Calculated properties

(20-21) MoTiN2 surface in P-6m2; DFT (r2SCAN); surface energy 1.86 J/m²
zirconium tritelluride in P21/m; rev-vdW-DF2; density 6.77 g/cm³; energy above competing phases -29 meV/atom; states at Fermi level 0.32 per eV per atom [experiment: density = 6970 kg/m³]
CrSeI in Pmmn; hybrid DFT (HSE06); theoretical band gap 0.88 eV
Pd2Se in Pnma, (111) surface; r2SCAN+rVV10; surface energy 0.84 J/m²
Al2VTi3N2 in P3m1; DFT (r2SCAN); largest atomic moment 0.71 μB; magnetisation 0.00 T; size of the spin polarisation at Fermi level 0.00 %; lead of parallel spins over the best other order -13 meV per magnetic atom
Sn6Ag3Li17 in P31m; r2SCAN+rVV10; net magnetic moment 0.00 μB per atom
SnFeMn6N2 in Fm-3m; DFT (r2SCAN); volume 12.6 Å³ per atom
Nb2Tl5S4Br9 in Immm; hybrid DFT (HSE06); theoretical band gap 2.60 eV
ScNi3As2 in C2/m, interstitial B; DFT (r2SCAN); binding energy of one added B atom -0.82 eV; volume that one added B atom takes up 9.3 Å³; change of the cell's net moment with one B atom added 0.00 μB
FeBa3N3 in P63/m; DFT (r2SCAN); net magnetic moment 0.00 μB per atom
(0001) D019 Ir3Mo surface; the study of adsorption in BEEF-vdW (on RPBE's structures); spread of the adsorption energy of H over BEEF-vdW's ensemble 0.08 eV; spread of the adsorption energy of OH over BEEF-vdW's ensemble 0.19 eV; spread of the adsorption energy of H less that of OH over BEEF-vdW's ensemble 0.22 eV
(0001) Zn15Sm2Li2 surface in R-3m; PET-MAD; adsorption energy of whole N2 by a learned potential, which relaxed the structures -0.45 eV
Th5GeSe4 in Immm; DFT (r2SCAN); formation energy -1.60 eV per atom
NiCaSi2O6 clinopyroxene; r2SCAN+U; free energy of adsorbed OH 1.10 eV; overpotential of oxygen evolution 1.23 V; free energy of the step from OH to O 2.46 eV; distance from 1.6 eV of the free energy of the step from OH to O 0.86 eV
(001) SnIn2PdBa surface in I4mm; DFT (r2SCAN) (remark: on the Ba side of (001), O next to Ba, H to Ba and Sn); barrier to splitting adsorbed H2O in r2SCAN 0.55 eV; transition-state energy for splitting H2O in r2SCAN -0.022 eV
Al2CaSi2 in I4/mmm; DFT (r2SCAN); density 2.64 g/cm³; energy above competing phases 117 meV/atom; cohesive energy 3.97 eV/atom; states at Fermi level 0.28 per eV per atom
Cr6DyGe6 in Amm2; DFT (r2SCAN) (remark: 4f levels left out); theoretical band gap 0.00 eV
FeMo16W15 in F-43m; DFT (r2SCAN) (remark: the magnetic order is undecided); net magnetic moment 0.09 μB per atom
CsLuCdTe3 in Cmcm; HSEsol; volume 35.9 Å³ per atom [experiment: volume = 36.40 Å³/atom (293 K, diffraction)]
Aurivillius-phase strontium bismuth tantalum oxide in Cmc21; hybrid DFT (HSE06); theoretical band gap 3.79 eV [experiment: band gap = 3.94 eV (photoconductivity)]
(103) Co2CeGe2 surface in I4/mmm; DFT (r2SCAN); work function 4.11 eV
Al4IrCaSi2 in P4/mmm; DFT (r2SCAN); volume 17.9 Å³ per atom
bismuth nickel manganese oxide in C2/c; r2SCAN+U; net magnetic moment 0.50 μB per atom [experiment: Bi2NiMnO6 (monoclinic rock-salt ordered double perovskite, C2): saturation moment per atom = 0.41 μB (ceramic, 5 K, SQUID magnetometry)]
Sc2BC2 in I4/mmm; r2SCAN+rVV10; bulk modulus 150 GPa
(001) NbLaSi surface in P4/nmm; DFT (r2SCAN); work function 2.24 eV
PdZr16As15 in Im-3m; DFT (r2SCAN); bulk modulus 126 GPa
Rb2Se2O5 in P1; hybrid DFT (HSE06); theoretical band gap 4.88 eV
HgAs in P-3m1; r2SCAN+D4; net magnetic moment 0.00 μB per atom
In3CuAs2Se2 in P-4m2, hydrogen at an interstitial site; the study of a defect in HSE06 (with r2SCAN+rVV10's lattice and size correction); formation energy of interstitial H⁺ at the valence-band top, from H2 gas, by HSE06 0.97 eV
LuRuB2 in Pnma, (100) surface; DFT (r2SCAN); surface energy 2.62 J/m²
PbSi29N40 in Pm; DFT (r2SCAN); density 3.54 g/cm³; energy above competing phases 58 meV/atom; cohesive energy 5.89 eV/atom
orthorhombic barium indium oxide; evGW0; theoretical band gap 2.74 eV [experiment: optical gap = 2.94 eV (at an unstated temperature, by diffuse reflectance spectroscopy, on a polycrystal)]